First-principles data

[HISS] SrRuIrAs2 (#119): volume = 19.7 Å^3/atom
[DFT-HSE06] antifluorite Mg2Si, 3 GPa: volume = 20.2 Å^3/atom [observed: Mg2Si (Fm-3m) at ambient pressure: volume 21.34 Å³/atom (diffraction)]
[optB88-vdW] Pd7Te (#225): volume = 16.1 Å^3/atom
[PET-OMat-S (machine-learned potential)] HP-Bi2O3, under biaxial strain of +0.8% in the (0001) plane: volume = 17.0 Å^3/atom [observed: unstrained Bi2O3 (P-421c): volume 16.88 Å³/atom (diffraction)]
[DFT-r2SCAN] In7PAs4Sb2 (R3m): volume = 30.0 Å^3/atom
[r²SCAN+SOC] Ti2Ir (I4/mmm): volume = 15.2 Å^3/atom
[SCAN+rVV10] SnCaF4 (#123): volume = 14.7 Å^3/atom
[DFT-PBEsol] Rb2Li2ThO4 (#12), under biaxial strain of +2.25% in the (010) plane: volume = 16.5 Å^3/atom